La5Pb4 (space group Pnma); r2SCAN+rVV10; formation energy from the elements -0.83 eV per atom; vs measured: formation enthalpy = -622 kJ/mol (give or take 0.022, at 300 K, by direct isoperibol calorimetry)
BaCa2I6 (space group P-31m); r2SCAN; formation energy from the elements -1.91 eV per atom
TbAgSe2 (space group I41md); HSE06; formation energy from the elements -1.39 eV per atom
BaAg2Al3 (space group P6/mmm); r2SCAN; formation energy from the elements -0.26 eV per atom
β-NiGa; PBEsol; formation energy from the elements -0.41 eV per atom; vs measured: formation enthalpy = -91 kJ/mol (B2)
Nb4GeC3 (space group P63/mmc); r2SCAN; formation energy from the elements -0.61 eV per atom
GeAs4S8 (space group F-43m); r2SCAN+rVV10; formation energy from the elements -0.15 eV per atom
Cu7Be (space group P4/mmm); r2SCAN; formation energy from the elements -0.02 eV per atom